First-principles data

DFT-r2SCAN run on SrPtSb (space group P-6m2) finished: bulk modulus B_0 = 68 GPa
r²SCAN+rVV10 run on MgCdAs4 (space group F222), (100) surface (remark: may be polar) finished: surface energy γ = 1.02 J m⁻²
r²SCAN+rVV10 run on 4H-AsGa (11-20) finished: surface energy γ = 0.80 J m⁻² [experiment: AsGa (zinc-blende, F-43m): surface energy 0.86 J/m² ((110) face)]
a learned potential, quasi-harmonic to first order, on a structure that the potential relaxed and DFT didn't run on MgN4P2 (space group No. 148) finished: thermal expansion coefficient along the c axis at 300 K from a machine-learned potential = 2.8 ppm/K
perturbation theory (r²SCAN) run on LiMgSb (space group P4/nmm), temperature: 900, bands: hse06, carriers: holes, doping: 19 finished: optical dielectric constant (AMSET input) = 8.7
DFT-r2SCAN run on CaGeN3NaSr (space group No. 15) finished: shear modulus G = 30 GPa, modulus of elasticity = 80 GPa
r²SCAN+rVV10 run on H4I5In4P (space group No. 3) finished: theoretical energy band gap = 1.81 eV
r²SCAN+D4 run on 2H-WSe2 (space group P63/mmc) finished: r2SCAN phonon thermal conductivity in the a direction at 300 K from Boltzmann transport theory = 57.11 W/m-K, lattice thermal conductivity along the b axis at 300 K (BTE, r2SCAN) = 57.11 W/m-K, lattice thermal conductivity along the c axis at 300 K (BTE, r2SCAN) = 2.24 W/m-K, four-phonon contribution to the total scattering rate of heat-carrying phonons at 300 K (BTE, r2SCAN) = 2.3 %, phonon MFP at 50% of cumulative κ_L at 300 K from the Boltzmann transport equation with r2SCAN = 150.2 nm, average lattice thermal conductivity κ_L at 300 K without isotope scattering (Boltzmann transport equation, r2SCAN) = 41.69 W/m-K [experiment: thermal conductivity 40 W/(m K) (in the basal plane, 295 K, time-domain thermoreflectance), thermal conductivity 2 W/(m K) (along c, bulk)]
r²SCAN+rVV10 run on Ba6LiS6ScTe4 (space group No. 147) finished: shear modulus G = 16 GPa, modulus of elasticity = 41 GPa
r²SCAN+rVV10 run on PtSSe (space group No. 156) finished: calculated density = 8.55 g/cc, decomposition energy (negative if stable) = 11 meV per atom, cohesive energy = 4.37 eV atom⁻¹
DFT-r2SCAN run on CdRb2Se4Zn2 (space group No. 72) finished: V/N = 28.7 A^3/atom
DFT-HSE06 run on GaPON2 (space group C2/m) finished: theoretical energy band gap = 3.41 eV
DFT-r2SCAN run on O4TaTi (010) (space group No. 65) finished: surface energy γ = 0.88 J m⁻²
DFT-r2SCAN run on Ga2LiPd (221) (space group No. 225) (remark: perhaps lowered by a distortion) finished: surface energy γ = 0.84 J m⁻²
r²SCAN+rVV10 run on BiSb2Sn (space group No. 166) finished: V/N = 29.9 A^3/atom
r²SCAN+rVV10 run on Te4Zr3 (space group No. 160) finished: V/N = 27.0 A^3/atom
DFT-r2SCAN run on CuGa (space group No. 146) finished: V/N = 13.6 A^3/atom
r²SCAN+U run on F2Ni4O8PV (space group No. 4) finished: V/N = 12.2 A^3/atom
r²SCAN+rVV10 run on GeInSe3 (space group No. 162) finished: theoretical energy band gap = 1.03 eV
r²SCAN+rVV10 run on Ca3CoHf5O28Ti6Y (space group No. 1) finished: calculated density = 6.35 g/cc, decomposition energy (negative if stable) = 18 meV per atom, cohesive energy = 7.11 eV atom⁻¹
rev-vdW-DF2 run on BrCuSeZn (space group No. 160) finished: net magnetization = 0.00 μB/atom
DFT-r2SCAN run on AlCuNi2 (space group No. 139) finished: V/N = 11.2 A^3/atom
r²SCAN with the gap of HSE06, with independent particles run on BeTe2Zn (space group No. 33) finished: thin-film extinction coefficient (k) at λ = 633 nm = 0.00, index of refraction of the film at 633 nm = 2.82
r²SCANh run on cubic HfO3Sr finished: electronic contribution to the dielectric constant = 3.90, lowest zone-center optical phonon frequency = 10 cm-1, wavenumber of the highest vibrational mode at the Brillouin zone center with TO–LO splitting = 768 cm-1
DFT-r2SCAN run on SbSn4 (space group No. 12) finished: V/N = 28.8 A^3/atom
DFT-r2SCAN run on CoSi4Ta11 (space group No. 2) finished: theoretical energy band gap = 0.00 eV
r²SCAN+U run on CuPd4O5 (space group Cccm) finished: shear modulus G = 39 GPa, modulus of elasticity = 109 GPa
HSE06+D3 run on F6GaNOZn (space group No. 143) finished: formation energy = -1.97 eV atom⁻¹
r²SCAN, Reuss's bound at 300 K run on Ni3Sb (space group No. 221) finished: r2SCAN-calculated K_Reuss at 300 K = 174.1 GPa
DFT-r2SCAN run on Ru5Si3 (space group Pbam) finished: V/N = 12.9 A^3/atom
r²SCAN+D4 run on hexagonal Sb2Te (space group No. 164) finished: bulk modulus B_0 = 33 GPa
r²SCAN+D4 run on BHN (space group No. 8) finished: calculated density = 1.60 g/cc